crystal & symmetry & system & method & remark & result & experiment \\
\hline
Ge3Cl2Br4 & No. 164 & - & r2SCAN+rVV10 & - & effective mass of electrons 0.45 m0 & - \\
MnTiF6 & P-1 & -3% biaxial strain in the (010) plane & HSE06 hybrid DFT & - & maximum local spin moment 4.406 μB & - \\
BaVMnP2 & I-4m2 & - & r2SCAN meta-GGA & doubtful: the cells may be in different spin or electronic states, so their differences needn't come from the stated change & density of states within about 0.2 eV of the Fermi energy 0.547 states/eV per atom; DOS spin polarization near E_F -29.40 %; Hill shear modulus 39.43 GPa; E_Hill 98.93 GPa; c11 134.8 GPa; c12 35.36 GPa & - \\
ordered In0.75Ga0.25Te & - & 2D form, -0.75% uniaxial strain along the shortest lattice vector & PET-OMAD-S (machine-learned potential) & - & strain energy 0.290 meV atom⁻¹; uniaxial stress (tension positive) -0.318 N/m & - \\
Hf2B3C & Imm2 & - & MN15-L & - & density of states within about 0.2 eV of the Fermi energy 0.268 states/eV per atom & - \\
Ag2CuAsS4 & No. 40 & - & MACE-MPA-0 (machine-learned potential) & - & maximum phonon frequency at Γ (simulation cell) 313.5 cm⁻¹; E − E(I-4 ordering) 83.09 meV atom⁻¹ & - \\
NbPdNi2Si4 & No. 6 & - & DFT-LDA & doubtful: it includes the strain energy of another functional's geometry & heat of formation -0.51 eV atom⁻¹ & - \\
UNi2In & No. 225 & - & MACE-MPA-0 (machine-learned potential) & - & volume 17.6 Å^3/atom & - \\
ordered ZnS0.5Te0.5 & No. 122 & - & r2SCAN meta-GGA & - & volume 23.7 Å^3/atom & - \\
monoclinic Ba2BiTaO6 & - & - & B3LYP & - & calculated E_g 3.97 eV & Ba2BiTaO6 (R-3): band gap = 3.2 eV (film, 40 nm, optical absorption) \\
Co6PtPd & No. 123 & uniaxial strain ∥ [110]: +3.6% & DFT-LDA & - & density of states within about 0.2 eV of the Fermi energy 1.170 states/eV per atom; DOS spin polarization near E_F -71.84 %; maximum local spin moment 1.827 μB & - \\
Mg4VO5 & No. 87 & ++− spin pattern & HSE06 hybrid DFT & - & magnetization M 0.10 μB per atom & - \\
TiSn4C5 & No. 156 & - & r2SCAN meta-GGA & - & density 6.251 g/cm³; average nearest-neighbor distance ⟨d_NN⟩ 2.137 Å; lattice parameter a 3.533 Å; cell parameter along the c axis 14.32 Å; average distance from the Ti site to its 4 nearest neighbors 2.090 Å & - \\
Pt3Si & No. 12 & biaxial ε_∥ = -0.75%, (001) plane & CHGNet 0.3.0 (machine-learned potential) & - & volume 15.3 Å^3/atom & - \\
Hf3Ni4Si4 & No. 71 & - & SevenNet-l3i5 (machine-learned potential) & - & heat of formation -0.86 eV atom⁻¹ & - \\
ZrCoGe2 & No. 129 & - & r2SCAN meta-GGA & - & volume 16.0 Å^3/atom & - \\
Na4ZnP2 & No. 166 & - & HSE12 & - & calculated E_g 1.82 eV & - \\
NbVRu3Ge2 & No. 160 & - & DFT-LDA & - & density of states within about 0.2 eV of the Fermi energy 0.126 states/eV per atom & - \\
Co2Cu3In5 & No. 156 & - & r2SCAN meta-GGA & - & lattice parameter a 3.109 Å; cell parameter along the c axis 21.33 Å; density 8.210 g/cm³; average nearest-neighbor distance ⟨d_NN⟩ 2.659 Å; shortest bond length from Cu to its first coordination sphere 2.442 Å; first-shell Cu bond distance (max.) 2.712 Å & - \\
Sr4Ir4Ga2SiGe & No. 107 & - & PET-OMat-S (machine-learned potential) & - & Hill shear modulus 32.02 GPa; E_Hill 76.15 GPa; c11 146.9 GPa; c12 31.51 GPa; c13 21.62 GPa; c33 29.94 GPa & - \\
AuCu2Hg & No. 119 & - & r2SCAN+SOC & - & density of states within about 0.2 eV of the Fermi energy 0.282 states/eV per atom; mean Fermi velocity ⟨v_F⟩ 11.90 10⁵ m/s & - \\
eta-AuSn4 & Ccce & +4.5% shear strain between [010] and [001] & vdW-DF3-opt1 & - & density of states within about 0.2 eV of the Fermi energy 0.456 states/eV per atom & - \\
OF2 & No. 141 & under 0.5 GPa & B3LYP & - & calculated E_g 5.61 eV & - \\
C18H15IF3NO & No. 1 & - & DFT-LDA & - & volume 9.8 Å^3/atom & - \\
MoVPt2S8 & P2 & on the lattice of MoVPt2Se8 & DFT (PBEsol) & - & magnetization M 0.08 μB per atom & - \\
Cd2WNbN4 & No. 187 & - & r2SCAN meta-GGA & - & density 9.902 g/cm³; average nearest-neighbor distance ⟨d_NN⟩ 2.212 Å; lattice parameter a 3.040 Å; cell parameter along the c axis 11.68 Å; average distance from the Nb site to its 6 nearest neighbors 2.160 Å & - \\
Hf2MoAs6 & No. 21 & - & optB88-vdW & doubtful: it includes the strain energy of another functional's geometry & heat of formation -0.28 eV atom⁻¹ & - \\
4H hexagonal Ag & - & [11-20] axis strained by +2%, remaining dimensions unchanged & r2SCAN meta-GGA & - & density of states within about 0.2 eV of the Fermi energy 0.267 states/eV per atom; mean Fermi velocity ⟨v_F⟩ 14.33 10⁵ m/s; strain energy 2.410 meV atom⁻¹; tension-positive uniaxial stress 2.451 GPa & - \\
CsKLaBiS4 & No. 10 & with the lattice vectors of CsKLaBiSe4 & HSE06 hybrid DFT & - & effective mass of electrons 0.38 m0 & - \\
Pb3CdSe4 & I4/mmm & - & MACE-MPA-0 (machine-learned potential) & - & incompressibility 44 GPa & - \\
Al6BAs7 & No. 160 & biaxial ε_∥ = +1.5%, (0001) plane & PET-OMat-S (machine-learned potential) & - & volume 22.7 Å^3/atom & - \\
FePtNi14 & Amm2 & -0.75% biaxial strain in the (100) plane & DFT (PBEsol) & - & magnetization M 0.71 μB per atom & - \\